| Compound | Symmetry | System | measured | Theory | Bulk modulus [GPa] |
|---|---|---|---|---|---|
| monoclinic Sc5CS4 | C2/m | - | - | r2SCAN meta-GGA | 106 |
| NiAs-type RhBi | P63/mmc | - | - | r2SCAN meta-GGA | 128 |
| orthorhombic Mn5Ga3 | Cmmm | - | - | r2SCAN meta-GGA | 79 |
| full-Heusler Ru2TiGe | - | - | - | r2SCAN meta-GGA | 250 |
| tetragonal Mn2Fe3Al4 | I4/mmm | - | - | r2SCAN meta-GGA | 120 |
| hexagonal ditantalum nitride | P-31m | - | Ta2N (phase not stated): bulk modulus = 360 GPa | r2SCAN meta-GGA | 302 |
| CsCl-type IrGa | Pm-3m | - | - | r2SCAN meta-GGA | 246 |
| orthorhombic PdAu3In | Cmcm | - | - | r2SCAN meta-GGA | 141 |
| rhombohedral Na2Sn(BO3)2 | R-3 | - | - | r2SCAN meta-GGA | 94 |
| orthorhombic ThSi (thorium monosilicide) | Cmcm | non-spin-polarized | - | r2SCAN meta-GGA | 100 |
| MgHgSeS | R3m | - | - | r2SCAN+rVV10 | 55 |
| Ag2Zn(CO3)2 | R-3 | - | - | r2SCAN+rVV10 | 107 |
| monoclinic Cs2Na2B10O17 | C2/c | - | - | r2SCAN+rVV10 | 43 |
| tetragonal La2Ni4GeP3 | P4mm | - | - | r2SCAN meta-GGA | 107 |
| alpha-PbO2-type GeO2 | Pbcn | - | bulk modulus = 256 GPa (powder, diamond-anvil X-ray diffraction) | r2SCAN meta-GGA | 263 |
| half-Heusler titanium cobalt antimonide | F-43m | - | - | r2SCAN meta-GGA | 154 |
| monoclinic SrTeO3 (strontium tellurite) | P21/m | - | - | r2SCAN meta-GGA | 54 |
| orthorhombic Ti4GeSi7 | I212121 | - | - | r2SCAN meta-GGA | 146 |
| Ti2NiRh5 | Pbam | - | - | r2SCAN meta-GGA | 246 |
| cubic TiMo3N4 | Pm-3m | - | - | r2SCAN meta-GGA | 280 |
| Cs2Ba2O3 | R-3m | - | - | r2SCAN meta-GGA | 19 |
| GaSnO3 | P-31m | - | - | DFT (PBEsol) | 100 |
| tetragonal Cs3Ca2Cl7 | I4/mmm | - | - | r2SCAN meta-GGA | 22 |
| hexagonal CaGa2 | P63/mmc | non-spin-polarized | - | r2SCAN meta-GGA | 55 |